crystal, space group, system, experimental value, method, remark, result
WMoS2Se2, Pm, -, "WMoS2Se2 (alloy, P63/mmc): optical gap = 1.74 eV (nanostructure, UV-Vis absorbance)", HSE06@PBE, -, theoretical smallest direct gap 1.916 eV
CdMnTi2O6, R-3, R-3 order with 0% unlike pairs, -, SevenNet-l3i5 (machine-learned potential), not the ground state, energy relative to the R3 order 4.834 meV/atom
trigonal selenium, P3221, "+2.4% (0001) biaxial strain, out-of-plane dimension fixed", -, PBE+D3(BJ), -, electron effective mass 0.12 electron masses
GeSi3C3Sn, P3m1, -, -, PET-OMat-S (machine-learned potential), without LO-TO splitting, highest zone-center phonon 786 cm⁻¹
orthorhombic magnesium germanium nitride, Pna21, -, -, PBEsol+D3, -, electron effective mass 0.24 electron masses
51R-silicon carbide, R3m, -, "volume = 10.34 Å³/atom (51-layer polytype, diffraction)", EDIP (force field), -, volume 10 Å³ per atom
MgCd3Cu2O6, P3m1, -, -, PET-OMat-S (machine-learned potential), -, volume 14 Å³ per atom
Cd3Hg3SSe5, P3m1, -, -, PBEsol, -, volume 28 Å³ per atom
GaAl2, P-3m1, (0001) in-plane biaxial strain of -2.4%, -, BLYP, -, density of states within about 0.2 eV of the Fermi level 0.423 states/eV per atom; energy relative to the unstrained cell 1.888 meV/atom
Ba2AlVSe6, P4/mmm, -, -, PBE, -, density of states within about 0.2 eV of the Fermi level 0.747 states/eV per atom; spin polarisation near the Fermi level 49.49 %; largest spin moment on one atom 0.964 μB
TaNbMo2P4, Amm2, (001) in-plane biaxial strain of -1.5%, -, r2SCAN, -, "density of states within about 0.2 eV of the Fermi level 0.438 states/eV per atom; energy relative to the unstrained cell 9.174 meV/atom; mean in-plane stress, positive in tension -6.544 GPa"
Lu6Ni2Ga, Immm, -, -, PBE, -, lattice constant a 9.066 Å; lattice constant b 9.289 Å; lattice constant c 9.723 Å
cubic perovskite PbSnO3, Pm-3m, "at 4 GPa, started as Pm-3m", PbSnO3 (Fd-3m) at ambient pressure: volume = 15.39 Å³/atom (diffraction), PET-OMat-S (machine-learned potential), -, volume 14 Å³ per atom
ZrWN2, P-3m1, -, -, HSE06, -, theoretical band gap 0.0 eV
Mg2CdHg3O6, R3, -, -, HSE06+D3(BJ), -, theoretical smallest direct gap 0.725 eV
InSc2N3, P3m1, -, -, PBEsol, -, electron effective mass 0.27 electron masses